Calculated properties

Ga₄AlNAs₄ in I4̄m2, No. 119 by SevenNet-l3i5 (machine-learned potential) => shear modulus (Hill average) 27.39 GPa, Young's modulus (Hill average) 72.22 GPa, elastic constant C11 101.7 GPa, elastic constant C12 39.70 GPa, elastic constant C13 54.06 GPa, elastic constant C33 98.92 GPa
In₃PAs₂ in Imm2, No. 44 by GFN1-xTB (tight binding) => elastic Debye temperature 201.8 K
Co2FeAl in Fm-3m by PBEsol => formation energy -0.4 eV per atom; vs observed: Co2FeAl (alloy, Pm-3m): formation enthalpy = -90 kJ/mol (298 K, high-temperature direct synthesis calorimetry)
MgCdGe₂O₆ in R3, No. 146, on the lattice of MgCdSn2O6 by PBE => mean distance to the nearest neighbour 2.055 Å, mean distance from the Ge site to its 6 nearest neighbours 2.023 Å